Computed values

V3BO6 in Pnma
functional: r²SCAN+U
maximum on-site magnetic moment: 1.51 μB
μ_0M_s: 0.72 T
magnetic energy difference ΔE = E$_{other}$ − E$_{FM}$ (lowest-energy other order): 2 meV per magnetic atom

Co1 Pb2 in I4/mcm
functional: r2SCAN meta-GGA
maximum on-site magnetic moment: 1.73 μB
μ_0M_s: 0.00 T
magnitude of the spin polarization at the Fermi level: 0.00 %
magnetic energy difference ΔE = E$_{other}$ − E$_{FM}$ (lowest-energy other order): -28 meV per magnetic atom

C3 Cr2 V2 in C2/m
functional: r2SCAN meta-GGA
maximum on-site magnetic moment: 1.39 μB
μ_0M_s: 0.00 T
magnitude of the spin polarization at the Fermi level: 0.00 %
magnetic energy difference ΔE = E$_{other}$ − E$_{FM}$ (lowest-energy other order): -46 meV per magnetic atom

GdVO4 in I41/amd
functional: r2SCAN meta-GGA
maximum on-site magnetic moment: 6.88 μB
μ_0M_s: 0.00 T
magnetic energy difference ΔE = E$_{other}$ − E$_{FM}$ (lowest-energy other order): -1 meV per magnetic atom

Fe3 Ga1 Mn1 in P2$_1$/m
functional: r2SCAN meta-GGA
maximum on-site magnetic moment: 3.38 μB
μ_0M_s: 2.05 T
magnitude of the spin polarization at the Fermi level: 28 %
magnetic energy difference ΔE = E$_{other}$ − E$_{FM}$ (lowest-energy other order): 71 meV per magnetic atom

Co17 Zr2 in R$\bar{3}$m
functional: r2SCAN meta-GGA
maximum on-site magnetic moment: 1.92 μB
μ_0M_s: 1.40 T
magnitude of the spin polarization at the Fermi level: 52 %
magnetic energy difference ΔE = E$_{other}$ − E$_{FM}$ (lowest-energy other order): 182 meV per magnetic atom

Fe9 O10 in P$\bar{1}$
functional: HSE06 hybrid DFT
maximum on-site magnetic moment: 3.94 μB
μ_0M_s: 0.00 T
magnetic energy difference ΔE = E$_{other}$ − E$_{FM}$ (lowest-energy other order): -33 meV per magnetic atom
observed: Fe0.9O (alloy, Fm-3m): saturation magnetisation 0.251 T (298 K, anomalous ferromagnetic-like off-stoichiometric sputtered film, antiferromagnetic in bulk, SQUID magnetometry)

TaNi4Ir in F-43m
functional: r2SCAN meta-GGA
maximum on-site magnetic moment: 0.41 μB
μ_0M_s: 0.27 T
magnitude of the spin polarization at the Fermi level: 19 %
magnetic energy difference ΔE = E$_{other}$ − E$_{FM}$ (lowest-energy other order): 12 meV per magnetic atom

H6 Na2 Nb1 in P$\bar{6}$2m
functional: r2SCAN meta-GGA
maximum on-site magnetic moment: 0.21 μB
μ_0M_s: 0.00 T
magnitude of the spin polarization at the Fermi level: 0.00 %
magnetic energy difference ΔE = E$_{other}$ − E$_{FM}$ (lowest-energy other order): -11 meV per magnetic atom

Fe1 Ni14 Ti1 in P4/mmm
functional: r2SCAN meta-GGA
maximum on-site magnetic moment: 3.22 μB
μ_0M_s: 0.76 T
magnitude of the spin polarization at the Fermi level: 73.5 %
magnetic energy difference ΔE = E$_{other}$ − E$_{FM}$ (lowest-energy other order): 34 meV per magnetic atom

Ag6 F12 Mn1 in R$\bar{3}$
functional: r2SCAN meta-GGA
maximum on-site magnetic moment: 2.51 μB
μ_0M_s: 0.04 T
magnitude of the spin polarization at the Fermi level: 100 %
magnetic energy difference ΔE = E$_{other}$ − E$_{FM}$ (lowest-energy other order): 38 meV per magnetic atom

rutile CrO$_2$
functional: r2SCAN meta-GGA
maximum on-site magnetic moment: 1.83 μB
μ_0M_s: 0.83 T
magnitude of the spin polarization at the Fermi level: 100 %
magnetic energy difference ΔE = E$_{other}$ − E$_{FM}$ (lowest-energy other order): 49 meV per magnetic atom
observed: saturation magnetisation 0.647 T (298 K)

Ba2 Cu2 F12 V1 in P$\bar{1}$
functional: r²SCAN+U
remark: the magnetic order is undecided
maximum on-site magnetic moment: 0.79 μB
μ_0M_s: 0.00 T
magnetic energy difference ΔE = E$_{other}$ − E$_{FM}$ (lowest-energy other order): -6 meV per magnetic atom

Ba2 Cu2 O10 Pt1 Sr1 Y2 in C2/m
functional: r²SCAN+U+rVV10
maximum on-site magnetic moment: 0.64 μB
μ_0M_s: 0.00 T
magnetic energy difference ΔE = E$_{other}$ − E$_{FM}$ (lowest-energy other order): -3 meV per magnetic atom

CaCu3Ge4O12 in Im-3
functional: r²SCAN+U
maximum on-site magnetic moment: 0.71 μB
μ_0M_s: 0.19 T
magnetic energy difference ΔE = E$_{other}$ − E$_{FM}$ (lowest-energy other order): 1 meV per magnetic atom
observed: ordered moment 1.1 μB (polycrystal, for Cu, 5 K, SQUID saturation magnetization per Cu)

Ti5NiSb3 in P63/mcm
functional: r2SCAN meta-GGA
remark: the magnetic order is undecided
maximum on-site magnetic moment: 0.19 μB
μ_0M_s: 0.00 T
magnitude of the spin polarization at the Fermi level: 0.00 %
magnetic energy difference ΔE = E$_{other}$ − E$_{FM}$ (lowest-energy other order): 0.0 meV per magnetic atom

Y2Ru2O7 in Fd-3m
functional: r2SCAN meta-GGA
remark: the magnetic order is undecided
maximum on-site magnetic moment: 1.18 μB
μ_0M_s: 0.00 T
observed: ordered moment 1.36 μB (cubic pyrochlore, for Ru, neutron powder diffraction)

Co8 Cu1 Zr3 in R3m
functional: r2SCAN meta-GGA
maximum on-site magnetic moment: 1.70 μB
μ_0M_s: 0.70 T
magnitude of the spin polarization at the Fermi level: 49 %
magnetic energy difference ΔE = E$_{other}$ − E$_{FM}$ (lowest-energy other order): 13 meV per magnetic atom

Cu1 O15 V6 in P1
functional: r²SCAN+U
remark: the magnetic order is undecided
maximum on-site magnetic moment: 0.62 μB
μ_0M_s: 0.04 T
magnitude of the spin polarization at the Fermi level: 100 %

Cr1 Cs1 F4 in P$\bar{6}$2m
functional: r²SCAN+U
maximum on-site magnetic moment: 2.35 μB
μ_0M_s: 0.00 T
magnetic energy difference ΔE = E$_{other}$ − E$_{FM}$ (lowest-energy other order): -17 meV per magnetic atom

Mn1 Os1 in Pmma
functional: r2SCAN meta-GGA
maximum on-site magnetic moment: 3.20 μB
μ_0M_s: 0.00 T
magnitude of the spin polarization at the Fermi level: 0.00 %
magnetic energy difference ΔE = E$_{other}$ − E$_{FM}$ (lowest-energy other order): -15 meV per magnetic atom

Co1 Cs2 Pd2 Se4 in Fmmm
functional: HSE06 hybrid DFT
maximum on-site magnetic moment: 2.51 μB
μ_0M_s: 0.13 T

ZrCrSi in Pnma
functional: r2SCAN meta-GGA
maximum on-site magnetic moment: 2.72 μB
μ_0M_s: 0.00 T
magnitude of the spin polarization at the Fermi level: 0.00 %
magnetic energy difference ΔE = E$_{other}$ − E$_{FM}$ (lowest-energy other order): -217 meV per magnetic atom

Na1 O3 U1 in Pnma
functional: r2SCAN meta-GGA
maximum on-site magnetic moment: 0.91 μB
μ_0M_s: 0.00 T
magnetic energy difference ΔE = E$_{other}$ − E$_{FM}$ (lowest-energy other order): -10 meV per magnetic atom
observed: ordered moment 0.2 μB (for U, low-temperature neutron powder diffraction)

Al1 Co1 Fe2 in Immm
functional: r2SCAN meta-GGA
maximum on-site magnetic moment: 2.70 μB
μ_0M_s: 1.58 T
magnitude of the spin polarization at the Fermi level: 39 %
magnetic energy difference ΔE = E$_{other}$ − E$_{FM}$ (lowest-energy other order): 96 meV per magnetic atom

Ca1 Cu3 O12 Sn4 in Im$\bar{3}$
functional: r²SCAN+U
maximum on-site magnetic moment: 0.70 μB
μ_0M_s: 0.16 T
magnetic energy difference ΔE = E$_{other}$ − E$_{FM}$ (lowest-energy other order): 0.6 meV per magnetic atom

tetragonal CuCr$_2$O$_4$ in I4$_1$/amd
functional: HSE06+D3
maximum on-site magnetic moment: 2.41 μB
μ_0M_s: 0.00 T
magnetic energy difference ΔE = E$_{other}$ − E$_{FM}$ (lowest-energy other order): -16 meV per magnetic atom
observed: ordered moment 2.61 μB (for Cr, the total of its ferrimagnetic and antiferromagnetic components, at 2 K, by neutron diffraction, on a powder), saturation moment per atom 0.071 μB (tetragonally distorted normal spinel, approximate value)

CoAl2O4 in Fd-3m
functional: HSE06 hybrid DFT
maximum on-site magnetic moment: 2.50 μB
μ_0M_s: 0.00 T
magnetic energy difference ΔE = E$_{other}$ − E$_{FM}$ (lowest-energy other order): -10 meV per magnetic atom
observed: ordered moment 1.9 μB (spinel, for Co, collinear, along [001])

Ho1 Mn6 Sn6 in P6/mmm
functional: r2SCAN meta-GGA
remark: 4f moments left out; the magnetic order is undecided
maximum on-site magnetic moment: 3.64 μB
μ_0M_s: 0.00 T
magnitude of the spin polarization at the Fermi level: 0.00 %
magnetic energy difference ΔE = E$_{other}$ − E$_{FM}$ (lowest-energy other order): -3 meV per magnetic atom
observed: ordered moment 8.43 μB (for Ho, quoted experimental value), saturation moment per atom 0.2508 μB (10 K, magnetization)

Ag2 Mn1 Se4 Si1 in Pc
functional: HSE06 hybrid DFT
maximum on-site magnetic moment: 4.41 μB
μ_0M_s: 0.00 T

monoclinic double perovskite Sr$_2$MnTeO$_6$
functional: r²SCAN+U
maximum on-site magnetic moment: 4.19 μB
μ_0M_s: 0.00 T
magnetic energy difference ΔE = E$_{other}$ − E$_{FM}$ (lowest-energy other order): -28 meV per magnetic atom

Al1 Co3 Fe2 in P$\bar{3}$m1
functional: GGA-PBEsol
maximum on-site magnetic moment: 2.73 μB
μ_0M_s: 1.68 T
magnitude of the spin polarization at the Fermi level: 4 %
magnetic energy difference ΔE = E$_{other}$ − E$_{FM}$ (lowest-energy other order): 90 meV per magnetic atom